| Formula | Symmetry | System | Method | Calculated E$_{g}$ [eV] | observed |
|---|---|---|---|---|---|
| ordered Mg$_{0.25}$Cd$_{0.5}$Zn$_{0.25}$O | Pm, #6 | - | PBE+D4 | 0.5 | - |
| cesium rubidium indium fluoride Cs2RbInF6 | Fm-3m, #225 | - | DFT-PBE | 5.6 | - |
| ZrNbN$_{2}$ | R$\bar{3}$m, #166 | - | DFT (LDA) | 0.0 | - |
| ScGaIn$_{2}$O$_{6}$ | R3, #146 | - | DFT-PBEsol | 2.4 | - |
| Ni3S4 | Fd-3m | +3% uniaxial strain along [111] | DFT-PBEsol | 0.0 | - |
| magnesium metagermanate | R32, #155 | -0.8% (11$\bar{2}$0) biaxial strain | PBE+D3 | 3.1 | unstrained MgGeO3 (Pbca): optical gap 5.68 eV (polycrystal, 295 K, diffuse reflectance) |
| LiInBr$_{2}$I$_{2}$ | P2/m, #10 | (100)-plane biaxial strain: +2%, cell clamped out of plane | PBE+D4 | 1.5 | - |
| ordered In$_{0.5}$Ga$_{0.5}$S$_{0.5}$Se$_{0.5}$ | P$\bar{6}$m2, #187 | -2% [0001] uniaxial strain | r2SCAN+D3(BJ) | 0.9 | - |